According to DFT-r2SCAN, Fe2MoO6 [P42/mnm] has a largest spin moment on one atom of 4.050 μB.

According to MS2, CrTiNbN3 [P-3m1] (P-3m1 order with 0% unlike pairs) (remark: doubtful: it includes the strain energy of another functional's geometry) has an energy relative to the P3m1 order of 23.66 meV/atom.

At the r2SCAN+rVV10 level, trigonal GeBiSb3Te7 [No. 156] ((0001) biaxial strain, ε = -1.5%) shows an energy relative to the unstrained cell of 3.696 meV/atom and a mean in-plane stress, positive in tension of -1.220 GPa.

At the DFT-PBEsol level, a sheet of GeSSe (remark: doubtful) shows a work function of 5.55 eV.

At the PET-OMAD-S (machine-learned potential) level, hexagonal Ta2WN3 [No. 189] shows an energy of formation of -1.10 eV/atom.

In experiments on SiS2 (Ibam), the density is 2 g/cm³. At the DFT-PBEsol level, SiS2 [P6222] shows a lattice constant a of 6.262 Å, a lattice constant c of 6.900 Å, a density of 1.960 g/cm³ and a mean distance to the nearest neighbour of 2.143 Å.

At the PET-OMAD-S (machine-learned potential) level, trigonal Cd2HgZnS4 [No. 156] ((0001) biaxial strain, ε = -1.6%) shows a volume of 23.0 Å³/atom.

Measurements on unstrained AgAlO2 (3-layer polytype, R-3m) find a highest zone-centre phonon of 711 cm⁻¹ (powder, Raman). At the DFT-PBEsol level, 2H delafossite silver aluminium oxide ((0001) biaxial strain, ε = +4.5%) (remark: without LO-TO splitting) shows a top optical phonon of 729 cm-1.

In the lab, KFe2Se3 (Cmcm) shows a = 9.357, b = 11.551, c = 5.627 Å (powder, on the paper's own axes). At the DFT-PBE level, orthorhombic KFe2Se3 [No. 63] (remark: doubtful) shows a mean distance to the nearest neighbour of 2.554 Å and a lattice constant b of 11.82 Å.

At the DFT-PBEsol level, TiCoPtAl [Pmmm] (-1.6% biaxial strain in the (001) plane) shows a net moment of 0.21 μB/atom.

According to DFT-PBE, a sheet of NbTe2 has a density of states within about 0.2 eV of the Fermi level of 1.047 states/eV per atom and a mean in-plane Young's modulus of the sheet of 53.74 N/m.

According to rev-vdW-DF2, HfSSe [P2/m] (+3% biaxial strain in the (100) plane) has an energy relative to the unstrained cell of 19.34 meV/atom and a mean in-plane stress, positive in tension of 4.167 GPa.